{"compound": "graphite (C)", "space_group": "P63/mmc", "experiment": "a = 2.462, c = 6.707 Å (hexagonal graphite, 300 K, quoted earlier experiment), density 2.25 g/cm³ (graphite, fibre)", "method": "r2SCAN+rVV10", "unit cell dimension a [Å]": 2.455, "unit-cell edge length c [Å]": 6.674, "calculated density [g/cc]": 2.290, "mean NN distance [Å]": 1.418, "shortest C–neighbor distance in the first coordination shell [Å]": 1.418, "maximum first-shell bond length around carbon [Å]": 1.418}